Simulation summary

## monoclinic SnNbO<sub>4</sub> (Cm)
r²SCAN results
ΔE<sub>f</sub>: -2.31 eV atom⁻¹

## monoclinic KSrPtRuO<sub>6</sub> (P2<sub>1</sub>/m)
HSE results
calculated direct band gap: 2.44 eV

## ScTcC2 (R3m)
r²SCAN results
ΔE<sub>f</sub>: -0.35 eV atom⁻¹

## rhombohedral NdYB<sub>2</sub>N<sub>4</sub> (0001) (R32)
r²SCAN results
surface energy γ: 1.47 J m⁻²

## orthorhombic Ba<sub>2</sub>MgS<sub>3</sub> (Pnma)
r²SCAN results
magnetic moment: 0.00 Bohr magnetons per atom

## tetragonal Zr<sub>3</sub>O<sub>4</sub> (I-4m2)
r²SCAN results
magnetic moment: 0.00 Bohr magnetons per atom

## monoclinic Rb<sub>4</sub>NaLi<sub>3</sub>O<sub>4</sub> (Cm)
QSGW results
lowest direct quasiparticle bandgap at the QSGW level: 6.43 eV

## TlGaTe2 (C2/c)
HSE results
calculated band-gap energy: 0.91 eV
experimental value: TlGaTe2 (I4/mcm): band gap = 0.84 eV (thermal gap from electrical transport)

## monoclinic PtBr<sub>2</sub>F<sub>2</sub> (C2/c)
rev-vdW-DF2 results
mean atomic volume: 21.2 Å³/atom

## NiMnAl2O6 (P-1)
r²SCAN+U results
ΔE<sub>f</sub>: -2.49 eV atom⁻¹

## tetragonal LiSrCuGeSe<sub>4</sub> (I-4)
HSEsol results
calculated band-gap energy: 1.53 eV

## Cs2SnSe3 (C2/m)
HSE results
calculated direct band gap: 2.80 eV
calculated band gap with SOC: 2.75 eV

## orthorhombic Ge<sub>2</sub>Se<sub>3</sub>S (101) (I2<sub>1</sub>2<sub>1</sub>2<sub>1</sub>)
band alignment in G0W0 (on r²SCAN's bands) results
G0W0 ionization potential of the most stable surface: 6.59 eV
G0W0 electron affinity: 4.30 eV

## hexagonal NiRu<sub>3</sub> (20-21) (P6<sub>3</sub>/mmc), spin-paired calculation
r²SCAN results
surface energy γ: 2.78 J m⁻²

## tetragonal NdRuGeF (P4/nmm)
r²SCAN results
remark: 4f moments left out
magnetic moment: 0.00 Bohr magnetons per atom

## orthorhombic Cs<sub>3</sub>TiS<sub>3</sub> (100) (Cmce)
r²SCAN results
surface energy γ: 0.17 J m⁻²

## rhombohedral scandium sesquioxide (R-3c)
HSE results
ΔE<sub>f</sub>: -3.70 eV atom⁻¹
experimental value: Sc2O3 (cubic, Ia-3): formation enthalpy = -1908.3 kJ/mol (298 K)

## RhCuAl2 (Fm-3m), (331) surface
r²SCAN+rVV10 results
surface energy γ: 1.83 J m⁻²

## cubic LiSiB (F-43m)
r²SCAN results
magnetic moment: 0.00 Bohr magnetons per atom

## Na5In4I9 (I4/mmm)
r²SCAN+rVV10 results
ΔE<sub>f</sub>: -1.01 eV atom⁻¹

## rhombohedral bismuth nickel oxide (R3)
r²SCAN+U results
magnetic moment: 0.00 Bohr magnetons per atom

## monoclinic LiCuO<sub>2</sub> (P2<sub>1</sub>/c)
r²SCAN+U+rVV10 results
ΔE<sub>f</sub>: -1.26 eV atom⁻¹

## tetragonal LiBaAgSnS<sub>4</sub> (I-4)
r²SCAN+rVV10 results
ΔE<sub>f</sub>: -1.20 eV atom⁻¹

## orthorhombic Ba<sub>16</sub>Cu<sub>7</sub>ThHfTe<sub>7</sub>O<sub>48</sub> (Amm2)
r²SCAN+U results
remark: the magnetic order is undecided
largest site-resolved magnetic moment: 0.73 μ_B
spontaneous magnetization: 0.03 T
energetic preference for ferromagnetism over the lowest-lying alternative ordering: -8 meV per magnetic atom